Computed values

Sb₂S₃ in P3̄m1, No. 164, atomically thin sheet, 2 layers by rev-vdW-DF2 -> calculated E_g 0.54 eV; vs measured: bulk Sb2S3 (orthorhombic, Pnma): band gap = 1.72 eV (298 K, direct)
Hg₂MgS₂Se (100) in I4̄m2, No. 119, 4.2 Å film by HSE03 -> calculated E_g 2.16 eV
Ta₂O₅ in C2/m, No. 12, point defect P_{O} (site 1 of 3), 20% P by revPBE -> M_tot per cell 0.957 Bohr magnetons, maximum local spin moment 0.763 Bohr magnetons
ScInAlN₃ in P3m1, No. 156, neutral point defect V_{N} (next to 3 In and 3 Sc), 24-atom cell by DFT-PBE -> mean outward relaxation of the nearest neighbours around the defect -0.004 Å, max. displacement of host atoms 0.068 Å
TiTaRu₂ (110) in P4/mmm, No. 123, 8.7 Å film by PET-OMat-S (machine-learned potential) -> surface energy per unit area 2.23 J m-2
SnPb₃TeSSe₂, atomically thin sheet by PET-OMat-S (machine-learned potential) -> highest Γ-point phonon frequency of the simulation cell 231.9 cm⁻¹, enthalpy of mixing from the two-dimensional end members SnPb₃S₂Se₂ and SnPb₃Te₂Se₂ of the same structure type -5.424 meV atom⁻¹
NiCu in C2/m, No. 12 by WC (remark: doubtful: it includes the strain energy of another functional's geometry) -> formation energy 0.04 eV per atom
Cd₂HgS₂Se in P3m1, No. 156, under +1.6% of biaxial strain in the (0001) plane (on the ordered crystal's own axes) by hybrid DFT (HSE06) -> calculated largest spacing between adjacent energy levels near the Fermi level 0.873 eV, calculated E_LUMO − E_HOMO 0.873 eV
PrZn₃Si₂ in P6/mmm, No. 191 by PET-OMat-S (machine-learned potential) -> mean atomic volume 18.3 A^3/atom
ferroelectric orthorhombic HfO₂ (100), 5.2 Å film by DFT-PBEsol -> average distance from each atom to its closest neighbor 1.964 Å, vertical distance between the film's topmost and bottommost nuclei 4.313 Å, closest atom–atom distance 1.918 Å
zinc-blende CdTe by DFT (r2SCAN) -> mean atomic volume 35.3 A^3/atom; vs measured: volume = 34.01 Å³/atom (diffraction)
InSc₂N₃ (010) in Immm, No. 71, 9.1 Å film by DFT-PBEsol -> calculated E_g 1.13 eV
HfTi₂Si₃C₆ (010) in Cm, No. 8, 9.7 Å film by DFT-PBEsol -> CBM depth below vacuum 3.76 eV
HfTi2VO8 in P-1 by SevenNet-l3i5 (machine-learned potential) -> mean atomic volume 11.1 A^3/atom
HfWO₅ in Pmma, No. 51, neutral point defect V_{O} (site 4 of 4), 28-atom cell by DFT-PBEsol (remark: doubtful) -> M_tot per cell 0.166 Bohr magnetons, maximum local spin moment 0.034 Bohr magnetons
ScCoTe (110) in F4̄3m, No. 216, 6.3 Å film by DFT-PBEsol -> CBM depth below vacuum 3.17 eV
Pd₄Co₂Si₃ (010) in Amm2, No. 38, 20.6 Å film by DFT-PBE -> magnetic moment 0.12 μB per atom
Ga₅AlN₃As₃ in Pm, No. 6 by DFT-PBEsol -> Voigt–Reuss–Hill shear modulus 51.40 GPa, Young's modulus E in the Hill approximation 132.8 GPa, highest Γ-point phonon frequency of the simulation cell 552.1 cm⁻¹, Poisson's ratio (Voigt–Reuss–Hill average) 0.292, empirical-model Hv 7.761 GPa, polycrystalline longitudinal sound velocity 5.655 km/s
delta-NbH₂ by DFT-PBE -> a 4.556 Å; vs measured: a = 4.563 Å (diffraction)
CdMgTe2 in I-42d by DFT-PBE -> formation energy -0.67 eV per atom
ZnS in R3m, No. 160, point defect Ag_{Zn} (site 3 of 4), 1 in 16 by DFT-PBEsol -> a 3.787 Å, length of lattice vector c 37.49 Å, average nearest-neighbor distance at the 4-coordinate dopant site 2.436 Å, relative change in mean atomic volume 0.795 %
GeSb₂Se₄ in R3m, No. 160, neutral point defect V_{Ge}, 28-atom cell, from the pure elements by PET-MAD-S 1.6 (machine-learned potential) (remark: doubtful: it includes the strain energy of another functional's geometry) -> energy of formation 1.16 eV
Ta₃Hf₅Si₈ in Pmm2, No. 25 by DFT (r2SCAN) -> D(E) averaged from about 0.4 eV below to about 0.4 eV above E_F 0.450 states/eV per atom
In3AlSb2As2 in C2, Si substituting for Sb, 25% Si by DFT (r2SCAN) -> a 13.73 Å, lattice parameter b 6.176 Å, length of lattice vector c 6.170 Å, average nearest-neighbor distance at the 4-coordinate dopant site 2.565 Å, relative change in mean atomic volume -2.978 %
NbWMoSi₆ in I4mm, No. 107, neutral point defect V_{Si} (next to 4 Mo, 5 Si and 1 W), 36-atom cell by DFT-PBE -> D(E) averaged from about 0.4 eV below to about 0.4 eV above E_F 0.344 states/eV per atom
face-centered cubic Ag (001), 8.1 Å film by MACE-MPA-0 (machine-learned potential) -> surface energy per unit area 0.81 J m-2; vs measured: Ag (Fm-3m): mean surface energy = 1.14 J/m² (crystal-vapour)
Cs₅RbCl₆ (101̄0) in P3̄m1, No. 164, 4.2 Å film by DFT-PBEsol -> surface energy per unit area 0.21 J m-2
Li₄H₈O₄Br₃Cl in Pm, No. 6 by DFT-PBEsol -> Voigt–Reuss–Hill shear modulus 15.98 GPa, Young's modulus E in the Hill approximation 40.20 GPa, highest Γ-point phonon frequency of the simulation cell 3352 cm⁻¹, ΔH_mix relative to LiH₂OCl (Cmcm) and LiH₂OBr (Cmcm) 1.577 meV atom⁻¹, Poisson's ratio (Voigt–Reuss–Hill average) 0.258, polycrystalline longitudinal sound velocity 4.319 km/s
ordered Cd₀.₅Zn₀.₅Te (112̄0) in R3m, No. 160, 6.6 Å film by DFT-PBE -> CBM depth below vacuum 3.31 eV
InGaZnO₄ in R3m, No. 160, neutral point defect V_{In}, 28-atom cell, from the pure elements by PET-OMat-S (machine-learned potential) -> energy of formation 8.13 eV
GeSi2C2Sn in P3m1 by rVV10 -> D(E) averaged from about 0.4 eV below to about 0.4 eV above E_F 0.120 states/eV per atom
diamond cubic Si (001) in Fd3̄m, No. 227, 8.2 Å film, hydrogen-capped by hybrid DFT (HSE06) -> calculated E_g 2.18 eV; vs measured: bulk Si (diamond cubic, Fd-3m): band gap = 1.1 eV